{"formula": "CdNaP", "sg": "No. 186", "xc": "PET-OMAD-S+D3(BJ) (machine-learned potential)", "remark": "without LO-TO splitting", "top optical phonon [cm-1]": 287}
{"formula": "ordered Sn0.5GeSi1.5N4", "sg": "No. 6", "case": "under biaxial strain of +3.6% in the (001) plane, other dimensions fixed", "xc": "DFT (LDA)", "computed band gap [eV]": 1.9}
{"formula": "Th2Cu", "sg": "I4/mcm", "xc": "DFT-PBEsol", "elastic constant C44 [GPa]": 38.34, "Poisson's ratio (Hill average)": 0.320, "longitudinal speed of sound in a polycrystal [km/s]": 3.260, "transverse speed of sound in a polycrystal [km/s]": 1.677, "elastic Debye temperature [K]": 192.8}
{"formula": "MoSSe", "sg": "No. 156", "case": "under biaxial strain of +1% in the (0001) plane, other dimensions fixed", "xc": "PET-OMat-S+D3(BJ) (machine-learned potential)", "energy relative to the unstrained cell [meV/atom]": 2.795, "mean in-plane stress, positive in tension [GPa]": 2.364}
{"formula": "WMg2GeO6", "sg": "No. 146", "xc": "DFT-PBEsol", "remark": "doubtful", "hole mass (harmonic mean over directions) [m_e]": 1.534}
{"formula": "GaBN2", "sg": "No. 160", "xc": "DFT (LDA)", "remark": "without LO-TO splitting", "top optical phonon [cm-1]": 1088}
{"formula": "CuPt-ordered GaAs0.5Sb0.5", "sg": "No. 160", "case": "ε_[1-100] = -3%, uniaxial", "xc": "DFT-PBE", "mean transverse strain [%]": 0.734}
{"formula": "cubic double perovskite NbYBa2O6", "case": "-1% isotropic strain within the (111) plane", "xc": "PET-OMAD-S (machine-learned potential)", "volume [Å³/atom]": 15, "measured": "unstrained NbYBa2O6 (Fm-3m): volume 14.99 Å³/atom (diffraction)"}
{"formula": "Ge2Sn", "sg": "No. 139", "xc": "DFT-r2SCAN", "remark": "doubtful", "mean Fermi velocity [10⁵ m/s]": 12.31}
{"formula": "CdPtMg2", "sg": "No. 194", "xc": "DFT-PBEsol", "volume [Å³/atom]": 19}
{"formula": "HgPb2Te3", "sg": "No. 71", "xc": "DFT (LDA)", "remark": "without LO-TO splitting", "top optical phonon [cm-1]": 109}
{"formula": "Cu2Co", "sg": "No. 139", "case": "under biaxial strain of +2% in the (110) plane, other dimensions fixed", "xc": "DFT-r2SCAN", "net moment [μB/atom]": 0.6}
{"formula": "SnHf3O8", "sg": "No. 121", "xc": "DFT (LDA)", "hole mass (harmonic mean over directions) [m_e]": 1.439}
{"formula": "CoFe5Li6O12", "sg": "No. 12", "xc": "PBE+U", "net moment [μB/atom]": 0.2}
{"formula": "NbWCN", "sg": "No. 123", "xc": "PET-MAD-S 1.6 (machine-learned potential)", "energy of formation [eV/atom]": -0.3}
{"formula": "ordered Na0.5Li1.5Se", "sg": "No. 67", "xc": "DFT-PBEsol", "mean electron mass [m_e]": 0.58}